DFT results

Task: estimate the DFT (PBEsol) result for Hf₄AuGeN₂ (P6̄m2).
Answer: V/N 15.2 Å3/atom

Task: estimate the DFT (r2SCAN) result for Ta₃Cu₂ (Fmmm).
Answer: V/N 15.6 Å3/atom

Q: What does OFR2 give for alpha-quartz GeO₂?
A: The V/N is 13.2 Å3/atom.
Experimentally, GeO2 (P3121) has a volume of 13.54 Å³/atom (298 K, diffraction).

Task: estimate the DFT (PBEsol) result for Sc₈Fe₂In₃Ga₃ (I4/mmm).
Answer: V/N 18.5 Å3/atom

Task: estimate the DFT (r2SCAN) result for Y₂FeC₂ (C2/m) (remark: doubtful).
Answer: V/N 15.9 Å3/atom

Q: What does PET-OMat-S (machine-learned potential) give for CrIr₅ (P4/mmm)?
A: The V/N is 14.1 Å3/atom.

Q: What does SevenNet-0+D3(BJ) (machine-learned potential) give for MgHg₄S₄Te (I4̄m2)?
A: The V/N is 26.8 Å3/atom.

Q: What does mBEEF give for SrCaWO₅ (P1)?
A: The V/N is 16.7 Å3/atom.

Task: estimate the DFT (PBEsol) result for AgO (P42/mmc).
Answer: V/N 14.3 Å3/atom
Experimentally, AgO (C2/c) has a volume of 13.31 Å³/atom (diffraction).

Task: estimate the hybrid DFT (HSE06) result for Al2S3 (C2/m).
Answer: V/N 18.8 Å3/atom

Q: What does hybrid DFT (HSE06) give for K₂MgGeS₄ (C2)?
A: The V/N is 26.7 Å3/atom.

Q: What does DFT (r2SCAN) give for Ti₆CoNi₅ (C2/m)?
A: The V/N is 13.5 Å3/atom.

Q: What does PET-OMat-S (machine-learned potential) give for Sn2Ge2Si9C (Cm)?
A: The V/N is 20.7 Å3/atom.

Task: estimate the DFT (r2SCAN) result for AlP₃ (R3̄m).
Answer: V/N 17.1 Å3/atom

Q: What does SevenNet-l3i5 (machine-learned potential) give for Zn₂Al₃GaSe₄S₄ (P222)?
A: The V/N is 22.9 Å3/atom.

Q: What does DFT (PBEsol) give for ZrTi₄Co (P4/mmm)?
A: The V/N is 16.1 Å3/atom.

Task: estimate the SevenNet-l3i5+D3(BJ) (machine-learned potential) result for Ti₃SiO₈ (P3m1).
Answer: V/N 22.6 Å3/atom

Q: What does SevenNet-l3i5 (machine-learned potential) give for HfZrCo2Ni2In2 (P-4m2)?
A: The V/N is 15.7 Å3/atom.

Q: What does DFT (r2SCAN) give for Mg₂NbIr (F4̄3m)?
A: The V/N is 16.4 Å3/atom.

Task: estimate the SevenNet-0 (machine-learned potential) result for Cu3Nb2O8 (P-1) (remark: not the ground state).
Answer: V/N 12.2 Å3/atom

Task: estimate the DFT (r2SCAN) result for Fr₂NaAlCl₆ (Fm3̄m).
Answer: V/N 28.1 Å3/atom

Task: estimate the DFT (PBEsol) result for SrLa₂Cu₃Ag₃ (P6̄2m).
Answer: V/N 22.3 Å3/atom

Task: estimate the DFT (PBEsol) result for Sc3Ir2Sn (P4/mmm).
Answer: V/N 18.2 Å3/atom

Q: What does DFT (PBEsol) give for Mg3Ru (I4/mmm)?
A: The V/N is 17.0 Å3/atom.

Q: What does B3LYP give for Cs₂BaCdAs₂ (P4̄m2)?
A: The V/N is 41.0 Å3/atom.

Q: What does DFT (PBEsol) give for Ni₂Rh₂Pd (Immm)?
A: The V/N is 12.6 Å3/atom.

Task: estimate the DFT (PBEsol) result for Mo₂S₂TeSe (Imm2).
Answer: V/N 20.3 Å3/atom

Q: What does PET-OMAD-S (machine-learned potential) give for Nb6TeSe (Pm-3)?
A: The V/N is 17.3 Å3/atom.

Task: estimate the DFT (r2SCAN) result for Ba2SiTeS3 (Cc).
Answer: V/N 30.5 Å3/atom

Q: What does r²SCAN+rVV10 give for Zr₄FeGa (P4/mcc)?
A: The V/N is 19.5 Å3/atom.

Task: estimate the r²SCAN+D3(BJ) result for Na₂HfI₆ (R3̄).
Answer: V/N 37.5 Å3/atom

Task: estimate the hybrid DFT (HSE06) result for ScAgTe₂ (R3m).
Answer: V/N 29.3 Å3/atom